{"formula": "AlLaZr2", "sg": "Cmcm", "xc": "MACE-MPA-0 (machine-learned potential)", "remark": "doubtful: the cell is unstable against strain in DFT", "incompressibility [GPa]": 61}
{"formula": "NbTe2", "sg": "P63/mmc", "xc": "r2SCAN+rVV10", "DOS near E_F (about ±0.4 eV) [states/eV per atom]": 0.640}
{"formula": "NiSi2Zr", "sg": "Cmcm", "xc": "r2SCAN+rVV10", "V/N [Å^3/atom]": 14.4}
{"formula": "Ba3RuFe2S9", "sg": "P-3m1", "xc": "r2SCAN", "DOS near E_F (about ±0.4 eV) [states/eV per atom]": 0.523, "degree of spin polarisation around E_F [%]": -38.11, "largest local magnetic moment (spin contribution) [μB]": 3.250}
{"formula": "stannite Cu2ZnGeSe4", "sg": "I-42m", "case": "+1.5% biaxial strain in the (110) plane", "experiment": "unstrained Cu2ZnGeSe4 (I-42m): volume 21.73 Å³/atom (diffraction)", "xc": "HSE06", "V/N [Å^3/atom]": 22.5}
{"formula": "zincblende GeSn", "xc": "AM05", "Poisson's ratio (Voigt–Reuss–Hill average)": 0.246, "theoretical Vickers hardness (H_v, empirical model) [GPa]": 4.691, "aggregate compressional wave velocity V_P [km s⁻¹]": 4.098, "polycrystalline transverse sound velocity [km s⁻¹]": 2.379, "θ_D from the mean sound velocity [K]": 256.0}
{"formula": "AuGaGe4Sb4", "sg": "P2", "case": "3 GPa", "xc": "optB88-vdW", "DOS near E_F (about ±0.2 eV) [states/eV per atom]": 0.470}
{"formula": "CoCuAl2", "sg": "P4/mmm", "xc": "BEEF-vdW", "V/N [Å^3/atom]": 12.6}
{"formula": "AsO6SbSr", "sg": "P312", "case": "under +3% shear between [1-100] and [0001]", "xc": "PBEsol", "computed minimum direct band gap [eV]": 3.282}
{"formula": "Br6GaTi", "sg": "R-3", "xc": "HSE06", "remark": "doubtful: it includes the strain energy of another functional's geometry", "heat of formation [eV atom⁻¹]": -1.03}
{"formula": "Ag2Pb3", "sg": "P63/mmc", "xc": "PET-OMAD-S (machine-learned potential)", "frequency of the lowest Γ-point optical mode (negative values denote imaginary frequencies) [cm^-1]": 24.60}
{"formula": "Al3Ga3Ir2Rh4", "sg": "Pmmm", "case": "[100] axis strained uniaxially by +1.6%", "xc": "HSE12", "computed E_gap [eV]": 0.00}